{"formula": "PdAuIn₂", "sg": "#225", "xc": "PET-OMat-S (machine-learned potential)", "remark": "without LO-TO splitting", "highest Γ-point phonon frequency [cm^-1]": 122}
{"formula": "ScRhZn2Cd2", "sg": "Imm2", "xc": "HSE12", "calculated Eg [eV]": 0.2}
{"formula": "zinc-blende SnC", "sg": "F-43m", "xc": "AM05+SOC", "average volume per atom [Å³/atom]": 16}
{"formula": "Ta₂WAl", "sg": "#123", "xc": "LAK", "ΔHf [eV per atom]": -0.2}
{"formula": "ZnIn₂TiO₆", "sg": "#146", "xc": "mBEEF", "ΔHf [eV per atom]": -2.2}
{"formula": "InGaTe₂", "sg": "#140", "case": "ε_[100] = -1.5%, uniaxial", "xc": "MACE-MPA-0 (machine-learned potential)", "average volume per atom [Å³/atom]": 31}
{"formula": "Ca2AlF8", "sg": "C2/m", "case": "+1.5% shear strain between [100] and [010]", "xc": "DFT-r2SCAN", "remark": "without LO-TO splitting", "highest Γ-point phonon frequency [cm^-1]": 617}
{"formula": "Ca₄Bi₆O₁₃", "sg": "#38", "case": "pressurized to 10 GPa", "xc": "DFT-PBEsol", "lowest ω_opt(Γ) (< 0 if imaginary) [cm^-1]": 56.48}
{"formula": "NbIr₇", "sg": "#225", "xc": "rev-vdW-DF2", "remark": "doubtful: it includes the strain energy of another functional's geometry", "ΔHf [eV per atom]": -0.3}
{"formula": "FeRu₂In", "sg": "#166", "xc": "DFT-HSE06", "ΔHf [eV per atom]": 0.0}
{"formula": "CrRh", "sg": "#123", "xc": "MACE-MPA-0 (machine-learned potential)", "average volume per atom [Å³/atom]": 13}
{"formula": "Sc₄AsSe₃", "sg": "#65", "xc": "PET-OMat-S (machine-learned potential)", "lowest ω_opt(Γ) (< 0 if imaginary) [cm^-1]": 73.74}
{"formula": "rutile PbO₂", "case": "biaxially strained by +0.5% in the (110) plane", "xc": "SG4", "average volume per atom [Å³/atom]": 14, "experimental value": "unstrained PbO2 (P42/mnm): volume 13.87 Å³/atom (diffraction)"}
{"formula": "Ag₂InBS₄", "sg": "#82", "xc": "PET-OMat-S (machine-learned potential)", "elastic stiffness c44 [GPa]": 25.32, "polycrystalline Poisson's ratio ν (Hill average)": 0.357, "vL (polycrystal) [km s⁻¹]": 4.454, "polycrystalline shear wave velocity [km s⁻¹]": 2.098, "elastic Debye temperature θD [K]": 256.5}
{"formula": "Ba₄HfGe₃O₁₂", "sg": "#123", "xc": "DFT-r2SCAN", "remark": "doubtful", "hole effective mass (harmonic mean over directions) [m₀]": 1.201}
{"formula": "K₂HfH₆", "sg": "#189", "xc": "DFT-HSE06", "calculated Eg (direct) [eV]": 5.256}